cristobalite-type boron orthophosphate, uniaxial strain ∥ [100]: +0.5%
functional: r2SCAN
average electron effective mass: 0.56 m_0

CrN₂Ti (P4/mmm, No. 123)
functional: optB86b-vdW
electronic DOS in a window of about ±0.2 eV centered on the Fermi energy: 0.379 states/eV per atom
Fermi-surface average of v_F: 5.028 10⁵ m/s
spin polarisation in the vicinity of the Fermi level: -4.26 %
largest single-site spin moment (m_max): 2.286 μ_B

NiPtSi₂ (P2₁/m, No. 11), ordered Pm structure with 50% unlike-atom pairs
functional: PBE
electronic DOS in a window of about ±0.4 eV centered on the Fermi energy: 0.321 states/eV per atom
energy relative to the ordered Pmc21 structure: -5.395 meV/atom

AgAu₂HfZr₅ (Fmm2, No. 42), (001) in-plane biaxial strain of +3%
functional: MACE-MPA-0 (machine-learned potential)
strain energy per atom: 6.994 meV/atom
mean in-plane stress σ_∥ (positive = tensile): 1.567 GPa

SnPtSe4, sheet
functional: PET-MAD-S 1.6 (machine-learned potential)
E_f: -0.41 eV atom⁻¹

ordered W₀.₂₅Mo₀.₇₅S₁.₅Se₀.₅ (Pmm2, No. 25)
functional: r²SCAN+D3(BJ)
maximum first-shell Mo–neighbour separation r_max: 2.520 Å

Al₄CuNi₃ (P4/mmm, No. 123), uniaxial strain ∥ [001]: -1.5%
functional: EAM (force field)
mean atomic volume: 13.4 Å3/atom

Al5InGa2Sb2As6 (Pm), +2% uniaxial strain along [010]
functional: PBEsol
maximum first-shell In–neighbour separation r_max: 2.781 Å
⟨ε_⊥⟩: -0.522 %

C15 Zn₂Zr (Fd3̄m, No. 227), at 7.5 GPa
functional: MACE-MPA-0 (machine-learned potential)
mean atomic volume: 15.7 Å3/atom
lab value: Zn2Zr (Fd-3m) at ambient pressure: volume = 16.86 Å³/atom (diffraction)

anatase TiO2 (I41/amd), -2% uniaxial strain along [001]
functional: LDA
strain energy per atom: 1.746 meV/atom
longitudinal stress in uniaxial tension (+) or compression (−): -2.305 GPa

GaSSeTl (P6̄m2, No. 187), uniaxial strain ∥ [112̄0]: +1%
functional: rVV10
strain energy per atom: 0.474 meV/atom
longitudinal stress in uniaxial tension (+) or compression (−): 0.496 GPa

Cd4N (Pm-3m)
functional: PBEsol
bulk elastic modulus: 74 GPa

WC-type tungsten mononitride, (0001) in-plane biaxial strain of +2%
functional: PBEsol
mean atomic volume: 10.4 Å3/atom
lab value: unstrained WN (P-6m2): volume = 10.23 Å³/atom (diffraction)

Ga₈MgNa (C2/m, No. 12)
functional: PBEsol
mean atomic volume: 19.7 Å3/atom

ordered InAs₀.₇₅Sb₀.₂₅ (Cm, No. 8), uniaxial strain ∥ [100]: +1.6%
functional: PBEsol
cell parameter a: 14.77 Å
unit-cell edge length b: 4.375 Å
length of lattice vector c: 7.564 Å
ρ: 5.570 g/cm^3
average nearest-neighbor distance: 2.665 Å
shortest In nearest-neighbour distance: 2.626 Å

BiClHg₂ (R3m, No. 160)
functional: MACE-MPA-0 (machine-learned potential)
mean atomic volume: 36.8 Å3/atom